{"compound": "ilmenite NiTiO3", "space_group": "R-3", "method": "PBEsol+U", "remark": "on the crystal relaxed again in that", "static dielectric constant": 19.6, "experiment": "static permittivity 17.1 (powder, impedance spectroscopy at 1 kHz)"}
{"compound": "B20 MnSi", "space_group": "P213, cubic", "method": "PBE+D3", "formation energy [eV/atom]": -0.59, "experiment": "formation enthalpy -14.48 kcal/mol (298 K)"}
{"compound": "Rh3Th7", "space_group": "P63mc, hexagonal", "method": "OFR2", "net magnetic moment [μB/atom]": 0.00}
{"compound": "cubic CaTiO3", "space_group": "Pm-3m", "system": "on the r2SCAN structure", "method": "diffusion Monte Carlo", "cohesive energy [eV per atom]": 6.22}
{"compound": "CrBaO4", "space_group": "Pnma, orthorhombic", "method": "r2SCAN+D3", "lattice constant a [Å]": 9.080, "lattice constant b [Å]": 5.494, "lattice constant c [Å]": 7.303, "experiment": "a = 9.117, b = 5.526, c = 7.335 Å (powder X-ray diffraction at ambient conditions, on the paper's own axes)"}
{"compound": "wolframite-type MoMnO4", "space_group": "P2/c, monoclinic", "method": "HSEsol", "calculated least direct gap [eV]": 2.71}
{"compound": "LaIr3", "space_group": "R-3m", "method": "r2SCAN0", "lattice constant a [Å]": 5.353, "lattice constant c [Å]": 26.416, "experiment": "a = 5.32, c = 26.34 Å (rhombohedral PuNi3 type, hexagonal setting, diffraction)"}
{"compound": "chalcopyrite AlCuS2", "space_group": "I-42d, tetragonal", "method": "DFT-r2SCAN", "cohesive energy [eV per atom]": 4.32}
{"compound": "vulcanite CuTe", "space_group": "Pmmn", "method": "vdW-DF2", "volume [Å³/atom]": 27.1, "experiment": "volume 22.45 Å³/atom (diffraction)"}
{"compound": "rock-salt AgCl", "space_group": "Fm-3m, cubic", "system": "r2SCAN-D4 optimized structure", "method": "DFT-r2SCAN", "electronic permittivity": 4.57, "experiment": "electronic permittivity 3.97"}
{"compound": "beta-GaS", "method": "rev-vdW-DF2", "lattice constant a [Å]": 3.611, "lattice constant c [Å]": 15.579, "experiment": "a = 3.59, c = 15.44 Å (α, hexagonal)"}
{"compound": "PbAg7P3S12", "space_group": "P21/c, monoclinic", "method": "PBE+D3", "formation energy [eV/atom]": -0.23}